DFT results

Formula	Space group	System	Functional	Remark	Result	experimental value
Sn3SiS4Te4	P1	-	HSE06+D3(BJ)	-	strong-absorption onset (α = 10 μm⁻¹) 2.366 eV; R(589 nm) 27.18 %; optical constant n at 589 nm 3.174; optical constant k at λ = 589 nm 0.110; optical constant n at 193 nm 2.106; optical constant k at λ = 193 nm 1.814	-
IrRhNi2Al4	R-3m	(11-20) surface, 6.2 Å film	r²SCAN	-	nearest-neighbor distance averaged over all atoms 2.495 Å; slab thickness between the outermost nuclei 4.338 Å; shortest nearest-neighbor distance 2.438 Å	-
TlAsTe$_{2}$ (11$\bar{2}$0) surface	#160	8.3 Å thick film	BEEF-vdW	-	EA 3.90 eV	-
BiIn3Sb2Te9	P1	-	HSE06+D3(BJ)	-	calculated largest energy gap near the Fermi level 0.382 eV; calculated highest occupied to lowest unoccupied eigenvalue gap 0.382 eV	-
Al$_{2}$GaAs$_{2}$Sb	#44	-	GGA-PBEsol	without LO-TO splitting	highest optical phonon frequency at Γ 347 cm-1	-
rhodium monoarsenide	-	film with its surfaces parallel to the (100) planes, thickness ≈ 11 Å, Sb substituted for the outermost As	DFT-LDA	-	work function Φ 4.73 eV	-
ordered Cd$_{0.8}$Hg$_{0.2}$Se$_{0.2}$Te$_{0.8}$	#1	-	PET-MAD-S 1.6 (machine-learned potential)	-	polycrystalline shear modulus in the Voigt-Reuss-Hill approximation 12.88 GPa; VRH Young's modulus 34.84 GPa; ω$_{max}$(Γ) of the simulation cell 167.7 cm-1; mixing enthalpy with respect to I$\bar{4}$ Cd$_{5}$SeTe$_{4}$ and I$\bar{4}$ Hg$_{5}$SeTe$_{4}$ 2.414 meV atom⁻¹; Poisson's ratio (Voigt–Reuss–Hill average) 0.353; aggregate compressional wave velocity V$_{P}$ 3.056 km s⁻¹	-
BaPd2Au	R-3m	(10-10) surface, 8.0 Å film	r²SCAN	-	work function Φ 3.61 eV	-
BiHgBaNa (1 1 0) surface	#216	8.5 Å thick film	r2SCAN+SOC	-	calculated direct band gap 0.455 eV	-
Sc5Si3	P63/mcm	Ta substituting for Sc (8-fold site), 1 in 30	PET-OMat-S (machine-learned potential)	-	substitution energy E$_{sub}$ 0.69 eV	-
scheelite-type scandium orthovanadate	-	-	PBEsol+U	-	volume 10.3 Å³/atom	ScVO4 (I41/amd): volume = 11.72 Å³/atom (diffraction)
Co$_{2}$NbTiSi$_{2}$	#8	-	r²SCAN	-	volume 14.6 Å³/atom	-
Cu$_{2}$AgSrSb$_{2}$	#164	-	GGA-PBEsol	-	bulk modulus 64 GPa	-
Be$_{2}$BaN$_{2}$	#140	neutral N interstitial (N$_{\mathrm{i}}$), 30-atom simulation cell	mBJ	-	cell spin magnetic moment 1 μB; maximum local spin moment 0.320 μB	-
Ni$_{3}$ZrGe$_{2}$ (10$\bar{1}$0) surface	#194	3.4 Å thick film	GGA-PBEsol	-	electronic density of states near the Fermi level (within about 0.2 eV) 0.882 states/eV per atom	-
Mg4In5Ga	P4/mmm	-	GGA-PBEsol	-	volume 22.3 Å³/atom	-
Au$_{3}$Lu	#59	-	r²SCAN	-	electronic density of states near the Fermi level (within about 0.4 eV) 0.331 states/eV per atom; polycrystalline shear modulus in the Voigt-Reuss-Hill approximation 35.60 GPa; VRH Young's modulus 97.49 GPa; Poisson's ratio (Voigt–Reuss–Hill average) 0.369; aggregate compressional wave velocity V$_{P}$ 3.207 km s⁻¹; transverse wave speed c$_{T}$ in a polycrystalline solid 1.460 km s⁻¹	-
AlZr$_{4}$C$_{2}$Sb	#187	neutral Sb vacancy (V$_{\mathrm{Sb}}$), 32-atom simulation cell	rev-vdW-DF2	-	electronic density of states near the Fermi level (within about 0.4 eV) 0.477 states/eV per atom	-
corundum-type diindium trioxide	#167	-	HSE	doubtful: it includes the strain energy of another functional's geometry	heat of formation -1.65 eV atom⁻¹	formation enthalpy = -925.92 kJ/mol (α, 298 K)
HfBaSe$_{3}$ (1 1 0) surface	#63	10.0 Å thick film	r²SCAN	-	EA 3.63 eV	-
InZn$_{2}$AgSr	#5	Au-for-Ag substitution (Au$_{\mathrm{Ag}}$), 1 out of 5	r²SCAN	-	substitution energy E$_{sub}$ -0.91 eV	-
AlZn$_{2}$Cu	-	film with its surfaces parallel to the (100) planes, slab thickness of about 9 Å, indexed in the ordered cell, Al atoms nearest the surface replaced with Au	MS-PBEl	-	work function Φ 4.69 eV	-
ordered In$_{0.5}$Ga$_{1.5}$NAs (0 1 0) surface	#8	9.0 Å thick film	HSE03	-	EA 4.40 eV	-
ZnBeGe$_{2}$As$_{4}$	#121	-	HSE	doubtful: it includes the strain energy of another functional's geometry	heat of formation -0.23 eV atom⁻¹	-